First-principles data

- ThCr2Si2-type BaRu2As2: PBEsol volume 20.8 Å³/atom
- elpasolite Cs2NaYCl6: PBEsol mean electron effective mass 1.34 m_e
- Ag1 Zr2 (I4/mmm), +1.5% biaxial strain in the (001) plane, other dimensions held: AM05 density of states within about 0.2 eV of the Fermi level 0.600 states/eV per atom, mean Fermi velocity 4.093 10⁵ m/s, energy relative to the unstrained cell 5.893 meV/atom, mean in-plane stress, positive in tension 3.220 GPa
- AlB2-type TaB2: r²SCAN density of states within about 0.2 eV of the Fermi level 0.318 states/eV per atom, mean Fermi velocity 9.124 10⁵ m/s, shear modulus (Hill average) 208.5 GPa, Young's modulus (Hill average) 512.8 GPa, elastic constant C11 622.8 GPa, elastic constant C12 149.7 GPa; vs experiment: shear modulus = 228 GPa (powder), Young's modulus = 550 GPa
- ZnSe (P63/mmc): PBE volume 19.6 Å³/atom; vs experiment: ZnSe (F-43m): volume = 22.55 Å³/atom (diffraction)
- hcp Mg: PBE (remark: without LO-TO splitting) highest zone-center phonon frequency 248 cm-1; vs experiment: highest zone-centre phonon = 7.23 THz (hcp, 290 K, Γ3+ mode, from force-constant fit to measured phonon data)
- C2 Si1 Ta1 (P-4m2): PBEsol elastic constant C33 336.8 GPa, elastic constant C44 65.61 GPa, Poisson's ratio (Hill average) 0.338, longitudinal speed of sound in a polycrystal 6.361 km/s, transverse speed of sound in a polycrystal 3.150 km/s, elastic Debye temperature 458.5 K
- Al1 B1 P2 (P3m1): PBEsol volume 15.8 Å³/atom
- Al1 Ga2 P3 (P3m1): PBEsol mean electron effective mass 0.37 m_e
- In (I4/mmm), at 1 GPa: LDA density of states within about 0.2 eV of the Fermi level 0.412 states/eV per atom, mean Fermi velocity 15.84 10⁵ m/s
- ordered Cd0.5Zn0.5O (P3m1): HSE06 theoretical smallest direct gap 1.467 eV
- Al2 Ga1 P1 Sb2 (P3m1): PBEsol volume 25.9 Å³/atom
- ordered ZnS0.5Te0.5 (P3m1), +2% biaxial strain in the (0001) plane: HSE06@PBE theoretical smallest direct gap 1.090 eV
- strontiofluorite (SrF2), +1.5% biaxial strain in the (110) plane: HSE06@PBE theoretical band gap 8.99 eV
- Al2PN (R3m): PBEsol bulk modulus 112 GPa
- B11 TiAg, -1.5% biaxial strain in the (001) plane: PBEsol volume 16.4 Å³/atom; vs experiment: unstrained TiAg (P4/mmm): volume = 17.17 Å³/atom (diffraction)